Computed values

| Formula | Space group | System | Theory | Result | experiment |
|---|---|---|---|---|---|
| hexagonal ordered WSe0.5Te1.5 | No. 187 | neutral Se-on-W antisite (site 3 of 3), 48-atom supercell | DFT-LDA | calculated E_LUMO − E_HOMO 0.000 eV | - |
| orthorhombic Ba2ScTaO6 | No. 38 | - | HSE12s | calculated largest gap near E_F 3.148 eV; calculated E_LUMO − E_HOMO 3.148 eV | Ba2ScTaO6 (Fm-3m): band gap = 4.66 eV (powder, diffuse reflectance) |
| rhombohedral NaLuSe2 (11-20) surface | No. 166 | thickness t = 4.0 Å | r2SCAN meta-GGA | calculated bandgap energy 3.1 eV | - |
| CsSnS3 | - | thin (110)-oriented layer, thickness ≈ 7 Å, Se substituted for the outermost S | DFT (PBEsol) | conduction band minimum below the vacuum level 3.2 eV | - |
| Heusler ScNi2Ga | - | - | BEEF-vdW | electronic density of states near the Fermi level (within about 0.2 eV) 0.606 states/eV per atom; average Fermi velocity 4.739 10⁵ m/s | - |
| MgAuCu2 | P4/mmm | - | r2SCAN+SOC | electronic density of states near the Fermi level (within about 0.4 eV) 0.309 states/eV per atom | - |
| trigonal Mg2SeI2 | No. 164 | - | DFT-LDA | G_H 19.02 GPa; Hill-averaged Young's modulus 47.96 GPa; elastic stiffness c11 76.60 GPa; elastic stiffness c12 22.23 GPa; elastic stiffness c13 15.43 GPa; elastic stiffness c33 49.41 GPa | - |
| tetragonal In5N2P2Sb (100) surface | No. 119 | thickness t = 5.9 Å | HISS | electronic density of states near the Fermi level (within about 0.2 eV) 0.106 states/eV per atom | - |
| rhombohedral Al2InGa3PAs5 | No. 146 | - | HSE06 hybrid DFT | median energy of optical transitions 4.940 eV; enthalpy of mixing ΔH_mix from the R3 end members In3Ga3PAs5 and Al3Ga3PAs5 -0.563 meV atom⁻¹ | - |
| trigonal Ti2TaC2N | No. 164 | neutral C vacancy defect, 24-atom supercell | OFR2 | electronic density of states near the Fermi level (within about 0.4 eV) 0.356 states/eV per atom | - |
| Ir2RhAl8 | - | thin (001)-oriented layer, thickness ≈ 11 Å, indices referred to the ordered cell, Ti substituted for the outermost Al | DFT (PBEsol) | work function φ 4.5 eV | - |
| trigonal arsenic selenide | No. 164 | 2D sheet, 2 monolayers | GW (G0W0 from r2SCAN) | calculated lowest direct bandgap 1.236 eV | bulk As2Se3 (phase not stated): smallest direct gap = 2.0 eV (single crystal, 300 K, optical absorption) |